DFT results

BaLa2O2 (space group I4/mmm), no spin
functional: r2SCAN meta-GGA
theoretical band gap: 0.00 eV

Y2MoO6 (space group C2/c)
functional: HSE06 hybrid DFT
theoretical band gap: 3.65 eV

Hf8Zr7WO32 (space group P1)
functional: HSE06 hybrid DFT
theoretical band gap: 2.77 eV

RhAs2 (space group P21/c), start: r²SCAN
functional: GW (G0W0@r2SCAN)
theoretical band gap: 0.76 eV
expt.: optical gap 1.15 eV (powder, 298 K, diffuse reflectance)

SnGeS₃ (space group #14)
functional: DD-RSH-CAM with spin-orbit coupling
theoretical band gap: 2.45 eV
expt.: band gap 2.23 eV

HfIn₂O₅ (space group #62)
functional: HSE06 hybrid DFT
theoretical band gap: 3.12 eV

GaTa₃ (space group #86)
functional: r2SCAN meta-GGA
theoretical band gap: 0.00 eV

trigonal Bi₂Ge₂Te₅
functional: HSE06 hybrid DFT
theoretical band gap: 1.03 eV